First-principles data

Compound & Space group & System & Method & Remark & Result & expt. \\
\hline
GeBi4Te7 & P-3m1 & Cd substituting for Bi (site 2 of 2), 1 in 12 & r²SCAN+rVV10 & - & ΔE_sub 0.34 eV & - \\
Au5Zn4Ge & P4/mmm & (101) surface, 12.5 Å film & vdW-DF & - & vacuum work function 4.30 eV & - \\
orthorhombic Cs4AuBr3 & Cmmm, no. 65 & neutral Cs interstitial (Cs_i), 32 atoms per supercell, pure elements as reference & SevenNet-l3i5 (machine-learned potential) & - & formation energy E_f -0.19 eV & - \\
orthorhombic MgLa2Zn4In3 & C222, no. 21 & Cd substitutional on In (Cd_In) (4-fold site), 1/9 substitution & optB88-vdW & doubtful: it includes the strain energy of another functional's geometry & ΔE_sub 0.30 eV & - \\
orthorhombic NbPtGe & Pnma, no. 62 & - & DFT-r2SCAN & - & formation energy -0.59 eV atom⁻¹ & - \\
monoclinic Cd2Hg2S3Te & Pm, no. 6 & neutral Te on the S site (Te_S) (site 2 of 3), 32 atoms per supercell, pure elements as reference & PET-OMat-S (machine-learned potential) & - & formation energy E_f 0.25 eV & - \\
D022 niobium trialuminide & I4/mmm, no. 139 & - & PBEsol+DMFT & - & largest long-lived d-shell local moment in the paramagnetic state 0.026 μ_B; largest instantaneous d-shell magnetic moment 1.701 μ_B & - \\
orthorhombic ordered W0.2Mo0.8Ge2 & Fmmm, no. 69 & Bi substitutional on Ge (Bi_Ge) (next to 5 Ge, 2 Mo and 3 W), 1/30 substitution & r²SCAN+SOC & doubtful: it includes the strain energy of another functional's geometry & ΔE_sub 2.68 eV & - \\
delafossite AgInO2 & R-3m & - & revM11 & - & calculated widest band gap in the vicinity of the Fermi level 7.280 eV; calculated gap between the highest occupied and lowest unoccupied levels 7.280 eV & band gap = 2.1 eV (3-layer polytype, powder, diffuse reflectance) \\
rhombohedral Hf4Ti4C5 & R3m, no. 160 & - & DFT-PBEsol & - & formation energy -0.79 eV atom⁻¹ & - \\
hexagonal TaZn2 & P63/mmc, no. 194 & Ga substitutional on Zn (Ga_Zn) (6-fold site), 4.17% Ga-doped & HSE12 & doubtful: the average over energy may be far from the value at the Fermi level itself, and can even change the other way & density of states N(E) averaged over approximately EF ± 0.4 eV 0.289 states/eV per atom & - \\
monoclinic Al11InSb12 & Cm, no. 8 & - & DFT-PBEsol & - & average distance from In to its 8 nearest neighbors 3.044 Å; average distance from Al to its 8 nearest neighbors 3.012 Å & - \\